Q: What does DFT (PBE) give for GeSi$_2$ in No. 119 (uniaxial [001] strain of -2%)?
A: The length of lattice vector a is 3.951 Å, the c-axis lattice parameter is 16.30 Å, the density is 3.362 g/cc, the mean nearest-neighbour (NN) spacing is 2.391 Å, the smallest first-neighbour distance of silicon is 2.374 Å and the longest center-to-vertex distance in the Si coordination polyhedron is 2.411 Å.

Task: estimate the r2SCAN meta-GGA result for bcc iron.
Answer: net magnetization 2.6 μB/atom
Experiment gives it a saturation moment per atom of 2.18 μB (derived from measured magnetisation and density).

Task: estimate the r2SCAN meta-GGA result for In$_2$BSb$_3$ in No. 44 (uniaxial [001] strain of +2.4%).
Answer: volume 29 Å3/atom

Task: estimate the DFT (PBE) result for MnFeAl2 in P4/mmm.
Answer: D(E) averaged from about 0.2 eV below to about 0.2 eV above E$_F$ 0.771 states/eV per atom, mean Fermi velocity ⟨v$_F$⟩ 2.706 10⁵ m/s, degree of spin polarisation around E$_F$ -60.48 % and maximum local spin moment 2.246 μ_B

Q: What does PBE+U give for AgZnVO4 in P4122?
A: The ΔE$_f$ is -1.6 eV atom⁻¹.

Task: estimate the PET-OMat-S (machine-learned potential) result for Mg$_2$CdZn$_5$Se$_8$ in No. 160.
Answer: Hill shear modulus 21.66 GPa, modulus of elasticity (Hill average) 56.87 GPa, elastic stiffness c11 81.38 GPa, elastic stiffness c12 37.41 GPa, elastic stiffness c13 30.84 GPa and elastic stiffness c33 94.14 GPa

Q: What does LAK give for Li7TaS6 in R3?
A: The computed smallest direct gap is 1.854 eV.

Q: What does SevenNet-l3i5 (machine-learned potential) give for CTiO$_4$ in No. 31 (remark: without LO-TO splitting)?
A: The highest optical phonon frequency at Γ is 1980 cm-1.

Q: What does PET-OMAD-S (machine-learned potential) give for WTi3N4 in P-3m1?
A: The volume is 10 Å3/atom.

Task: estimate the PET-OMAD-S+D3(BJ) (machine-learned potential) result for OsGe in No. 198 (under biaxial strain of +1.6% in the (111) plane).
Answer: lowest optical-branch frequency at the BZ center (negative for an imaginary mode) 97.52 cm-1

Q: What does GLLB-SC give for a nanosheet of In$_3$AlGa$_2$Se$_6$?
A: The hole effective mass (harmonic mean over directions) is 0.358 m0.

Task: estimate the DFT (PBE) result for LiNb$_2$AgO$_6$ in No. 155 (uniaxial [0001] strain of +1%).
Answer: computed smallest direct gap 1.364 eV

Task: estimate the DFT (PBE) result for BaAg$_2$S$_2$ in No. 164.
Answer: volume 25 Å3/atom
Measurements on BaAg2S2 (P-3m1) find a volume of 23.97 Å³/atom (diffraction).

Task: estimate the PET-OMAD-S+D3(BJ) (machine-learned potential) result for ordered In$_{0.2}$Ga$_{0.8}$Sb in No. 119.
Answer: elastic stiffness c44 32.26 GPa, VRH Poisson's ratio 0.299, H$_V$ (empirical estimate) 3.613 GPa, longitudinal sound speed in the polycrystalline material 3.789 km s⁻¹, speed of sound (shear waves, polycrystal) 2.028 km s⁻¹ and θ$_D$^el 220.5 K

Task: estimate the DFT (PBEsol) result for Ca2Hf2SiCl5 in Immm.
Answer: ΔE$_f$ -1.6 eV atom⁻¹

Task: estimate the DFT (PBEsol) result for CdVO3 in Cmcm (started as Cmc21).
Answer: volume 16 Å3/atom
When CdVO3 (Pnma) is measured, the volume is 13.39 Å³/atom (diffraction).

Q: What does HSE06 hybrid DFT give for Cr$_2$TiS$_4$ in No. 12?
A: The maximum local spin moment is 2.771 μ_B.

Task: estimate the DFT-LDA result for WMoS$_2$Se$_2$ in No. 156 (under biaxial strain of +1% in the (0001) plane).
Answer: hole effective mass (harmonic mean over directions) 0.672 m0

Q: What does DFT (PBEsol) give for CaLu$_2$CrO$_6$ in No. 148?
A: The ΔE$_f$ is -2.9 eV atom⁻¹.

Task: estimate the DFT (PBE) result for La$_4$HfTi$_3$O$_{14}$ in No. 166 (under biaxial strain of -1.2% in the (0001) plane).
Answer: (0001) out-of-plane strain 1.054 %

Task: estimate the DFT (PBE) result for NiIrZnSi in F-43m (at 6 GPa).
Answer: length of lattice vector a 5.860 Å, density 11.37 g/cc, mean nearest-neighbour (NN) spacing 2.537 Å and ⟨d⟩ from the Ir site to its 8 NNs 2.537 Å

Task: estimate the r2SCAN meta-GGA result for ZnGeAs2 in R3m (+5.4% shear strain between [1-100] and [0001]) (remark: doubtful: the k-mesh, or the interpolation on it, may be too coarse).
Answer: D(E) averaged from about 0.2 eV below to about 0.2 eV above E$_F$ 0.125 states/eV per atom

Q: What does PBEsol0 give for SnCSi2O8 in C2 (-2.25% biaxial strain in the (001) plane, other dimensions held)?
A: The computed smallest direct gap is 5.435 eV.

Task: estimate the DFT (PBE) result for Au$_5$Sn in No. 155 (uniaxial [11$\bar{2}$0] strain of -2%).
Answer: D(E) averaged from about 0.2 eV below to about 0.2 eV above E$_F$ 0.281 states/eV per atom, energy relative to the unstrained structure 1.290 meV per atom and uniaxial stress (+ tensile, − compressive) -1.098 GPa